monoclinic ordered Sc₀.₇₅In₀.₂₅N [C2/m, monoclinic], -1% (001) biaxial strain by SevenNet-0 (machine-learned potential) => volume per atom 11.6 Å^3/atom
NbW [P21/m] by TPSS (remark: doubtful: it includes the strain energy of another functional's geometry) => formation energy -0.02 eV per atom
cubic AlIr₂Mg [Fm3̄m, cubic] by MACE-MPA-0 (machine-learned potential) => minimum optical phonon frequency ω_min at the Γ point (imaginary modes negative) 149.0 cm⁻¹
trigonal O₂Ti [P3₂21, trigonal] by r2SCAN meta-GGA (remark: doubtful) => hole conductivity effective mass (directional harmonic mean) 1.735 m_0; vs observed: O2Ti (anatase, I41/amd): hole mass 0.8 m_e (298 K)
trigonal AgSbSe₂ [P3m1, trigonal] by DFT (PBE) => formation energy -0.12 eV per atom; vs observed: AgSbSe2 (Fm-3m): formation enthalpy -91 kJ/mol (298 K, EMF)
SnWO5 [Pm], +2.25% biaxial strain in the (010) plane by r2SCAN meta-GGA => hole conductivity effective mass (directional harmonic mean) 1.987 m_0, half-trace of the in-plane stress tensor (compression negative) 6.126 GPa
tetragonal C₂LaNb [P4/mmm, tetragonal] by r2SCAN meta-GGA => density of states within about 0.2 eV of the Fermi energy 0.199 states/eV per atom, mean carrier speed at the Fermi energy 4.814 10⁵ m/s
cubic Sr [Im3̄m, cubic] by DFT (PBE) => density of states within about 0.2 eV of the Fermi energy 1.293 states/eV per atom, ρ × λ (directional average) 32.12 10⁻¹⁶ Ω m²
monoclinic ordered Hf₀.₂₅Ti₀.₇₅O₂ [P2/m, monoclinic], -0.5% (100) biaxial strain by PBE+U => hole conductivity effective mass (directional harmonic mean) 2.037 m_0
orthorhombic AgLa₄LiO₈ [Cmmm, orthorhombic] by r2SCAN0 => computed smallest direct gap 3.739 eV
hexagonal ordered W₀.₅Mo₀.₅Te₂ [P6̄m2, hexagonal] by GLLB-SC => computed smallest direct gap 1.227 eV
4H-CSi [P6₃mc, hexagonal], +2% (112̄0) biaxial strain by GW (G0W0@PBEsol) => computed bandgap 2.81 eV; vs observed: unstrained CSi (4H, P63mc): band gap 3.26 eV (below 5 K)
trigonal F₆GeK₂ [P3̄m1, trigonal], +1.5% uniaxial strain parallel to [0001] by HSE06@PBE => computed smallest direct gap 8.468 eV
monoclinic O₉Pb₃Ti₂Zr [Pm, monoclinic] by DFT (PBEsol) => formation energy -2.46 eV per atom
tetragonal Bi₂Ca₄O [I4/mmm, tetragonal] by r2SCAN+rVV10 (remark: without LO-TO splitting) => maximum zone-center phonon frequency (no LO-TO splitting) 328 cm⁻¹
Pb2FeNbO6 [P4/mmm], +2.4% biaxial strain in the (001) plane by CHGNet 0.3.0 (machine-learned potential) (remark: not the ground state) => volume per atom 13.6 Å^3/atom
orthorhombic CN₂Nb₃ [Immm, orthorhombic] by rev-vdW-DF2 => density of states within about 0.2 eV of the Fermi energy 0.432 states/eV per atom
ordered WS₁.₅Se₀.₅, 2D form, uniaxially strained by +1.5% along a shortest lattice vector, transverse dimensions unchanged by GFN1-xTB (tight binding) => computed smallest direct gap 2.016 eV
NiCuSe2S2 [P2/m] by DFT (PBEsol) => density of states within about 0.2 eV of the Fermi energy 0.546 states/eV per atom
hexagonal Li₃N [P6/mmm, hexagonal], +1% uniaxial strain parallel to [0001] by GW (G0W0@PBEsol) (remark: doubtful: the differences between the cells may be largely numerical noise or rounding) => computed smallest direct gap 2.014 eV
monoclinic CdMnTe₂ [Cm, monoclinic], +1.5% (001) biaxial strain by DFT (PBE) => volume per atom 34.5 Å^3/atom
orthorhombic Ca₃N₄SrZn₂ [Amm2, orthorhombic] by r2SCAN meta-GGA => formation energy -0.83 eV per atom
molysite (Cl₃Fe) by rVV10 => maximum local spin moment 3.687 μ_B; vs observed: ordered moment 4.3 μB (for Fe, 4.2 K, neutron diffraction)
trigonal Hf₂MoN₃ [P3̄m1, trigonal] by DFT (PBE) => density of states within about 0.2 eV of the Fermi energy 0.472 states/eV per atom